Computed values

Pr2SOTe (space group F222) by hybrid DFT (HSE06) => magnetic moment per atom 0.80 μ_B/atom
AlGa6Sb7 (space group R3), neutral V_Sb defect (site 3 of 3), supercell size: 28 atoms by LAK (remark: doubtful) => total spin magnetic moment of the cell 1 μ_B
ScYN2 (space group R-3m) by DFT-PBEsol => formation enthalpy -1.91 eV/atom
CaLaZnIn, (110) film, about 8 Å thick, with Sr for the outermost Ca by DFT-PBEsol => work function Φ 3.16 eV
Ti3CrRu4 (space group P4/mmm), (110) surface, 10.7 Å film by DFT-PBEsol (remark: doubtful) => magnetic moment per atom 0.10 μ_B/atom
Co2CaSi2N (space group I4/mmm), O_N defect, sublattice concentration 1/5 by optPBE-vdW => density of states N(E) averaged over approximately EF ± 0.4 eV 0.469 states/eV per atom
ScIrCoIn (space group F-43m), neutral In-on-Sc antisite, 32-atom cell by r2SCAN-L => density of states N(E) averaged over approximately EF ± 0.4 eV 0.497 states/eV per atom
Al3MgBa2Ge4 (space group P-4m2), neutral V_Ge defect (site 2 of 3), 30-atom simulation cell, with respect to the elemental phases by DFT (r2SCAN) => E_f 0.65 eV
PtCu2Al2 (space group P3m1), (11-20) surface, 8.1 Å film by DFT (r2SCAN) => density of states N(E) averaged over approximately EF ± 0.2 eV 0.409 states/eV per atom
gold(0001) slab (space group R-3m), t_film = 4.8 Å by hybrid DFT (HSE06) => calculated band gap 0.00 eV [expt.: bulk Au (Fm-3m): band gap = 0 eV (a metal, no gap)]
WNb3CN3(11-20) slab (space group P3m1), t_film = 4.4 Å by r2SCAN+D3(BJ)-ATM => density of states N(E) averaged over approximately EF ± 0.2 eV 0.729 states/eV per atom
CuAuPtTi(100) slab (space group I-4m2), t_film = 11.7 Å by hybrid DFT (HSE06) => calculated band gap 0.00 eV
In2Al2S3Se, sheet by DFT-PBEsol (remark: doubtful) => mh* (harmonic average over directions) 3.093 m₀
Ag7Au2 (space group P-31m) by hybrid DFT (HSE06) => density of states N(E) averaged over approximately EF ± 0.4 eV 0.217 states/eV per atom
Pt2PuSi2 (space group P4/nmm) by DFT (LDA) (remark: not the ground state; doubtful: it includes the strain energy of another functional's geometry) => formation enthalpy -0.94 eV/atom
ordered Cd0.75Zn0.25Se0.5Te0.5 (space group R3m), neutral V_Cd defect (next to 3 Se and 1 Te), 32-atom simulation cell, with respect to the elemental phases by AM05 (remark: doubtful: it includes the strain energy of another functional's geometry) => E_f 2.90 eV